- Zr2SrBaO6 in #225, -2.4% biaxial strain in the (001) plane: DFT (PBEsol) calculated band gap 3.22 eV
- Ga2ScLaO6 in #121: optB88-vdW calculated band gap 3.19 eV
- SnNbS4, sheet: DFT (PBEsol) calculated band gap 0.00 eV
- nickel thiophosphate in #12, +1% biaxial strain in the (001) plane: HSE06 hybrid DFT calculated band gap 2.65 eV; vs expt.: NiPS3 (C2/m): optical gap = 1.8 eV (roughly, the onset of absorption above weak d–d peaks, between 10 and 400 K, by spectroscopic ellipsometry, on a single crystal)
- NaRbO8Br2 in #160: PBEsol+D3(BJ) calculated band gap 2.31 eV
- ordered Ga0.5Al0.5As in #115: HSE06@PBE calculated band gap 1.90 eV
- cubic diamond (carbon), -1.5% biaxial strain in the (111) plane: GW (G0W0@PBE) calculated band gap 5.42 eV; vs expt.: unstrained C (diamond, Fd-3m): band gap = 5.5 eV (bulk)
- NbTaAg2O6 in #146, -2% biaxial strain in the (0001) plane: HSE06@PBE calculated band gap 3.38 eV
- orthorhombic strontium stannate in #62: DFT (PBE) calculated band gap 2.06 eV; vs expt.: band gap = 4.0 eV (approximate value)
- CoNi3Cu2Sn2 in Pm: DFT (PBE) calculated band gap 0.00 eV
- rutile-type ferrous fluoride, +3.38% shear strain between [110] and [001]: HSE06 hybrid DFT (remark: doubtful: the step to a band edge, which was taken from another method's bands, may not hold here) calculated band gap 3.56 eV
- CdSnSSe in Amm2, at 6 GPa: r2SCAN meta-GGA calculated band gap 0.00 eV
- HfMoTe4, sheet: r2SCAN meta-GGA calculated band gap 0.00 eV
- ordered W0.5Mo0.5S2 in #187, +2% biaxial strain in the (0001) plane: GFN1-xTB (tight binding) (remark: doubtful: it relaxed to a cell whose proportions differ from the given one's by over 8%) calculated band gap 0.55 eV; vs expt.: unstrained W0.5Mo0.5S2 (alloy, P63/mmc): band gap = 1.4 eV (photoluminescence at ambient conditions)
- HgZnRb4Cl8 in #6, on the lattice of Cs4ZnHgCl8: HSE06@PBE calculated band gap 4.44 eV
- CdAgHf2 in #99, +1.5% biaxial strain in the (001) plane: DFT (PBE) calculated band gap 0.00 eV
- Heusler SnFeRu2, -2.4% biaxial strain in the (001) plane: DFT-LDA calculated band gap 0.00 eV
- In2Ni3Cu in #187: SCAN calculated band gap 0.00 eV
- Al2Ga2B3As7 in #119: PBE+D3 calculated band gap 0.68 eV
- ZrHfCN in #160, +3% biaxial strain in the (0001) plane, other dimensions held: DFT (PBE) calculated band gap 0.00 eV
- B20 RuGe in P213: GW (G0W0@PBE) (remark: doubtful: the step to a band edge, which was taken from another method's bands, may not hold here) calculated band gap 0.25 eV; vs expt.: band gap = 0.15 eV (B20 cubic, ceramic, electrical resistivity)
- PbK2ClF6 in #225: rev-vdW-DF2 calculated band gap 0.00 eV
- copper(I) oxide in #224, +2.4% biaxial strain in the (110) plane: GW (G0W0@LDA) calculated band gap 1.26 eV; vs expt.: unstrained Cu2O (Pn-3m): band gap = 2.1 eV (298 K)
- Sn3As2 in #224, at 1 GPa: DFT (PBE) calculated band gap 0.00 eV
- stannite copper iron tin sulfide, +4.5% uniaxial strain along [110], other dimensions held: DFT-LDA calculated band gap 0.00 eV; vs expt.: unstrained Cu2FeSnS4 (I-42m): band gap = 1.3 eV
- W2S3Se, sheet, +4% biaxial strain in its plane: DFT (PBE) calculated band gap 0.92 eV
- MoSSe, sheet, +2% biaxial strain in its plane: GFN1-xTB (tight binding) calculated band gap 0.94 eV
- Zn2Th in #191, +1.2% shear strain between [1-100] and [11-20]: LAK calculated band gap 0.00 eV
- Ti6CN5 in #10, +1.5% uniaxial strain along [010]: DFT (PBEsol) calculated band gap 0.00 eV
- BiSnSbS4 in #160: r²SCAN+rVV10 calculated band gap 0.00 eV
- Y2GeSiO7 in #12, C2/m order with 0% unlike pairs: HSE06@PBE calculated band gap 6.12 eV
- trirutile magnesium tantalate: HSE06 hybrid DFT calculated band gap 4.39 eV; vs expt.: band gap = 4.28 eV (absorption edge in optical transmission)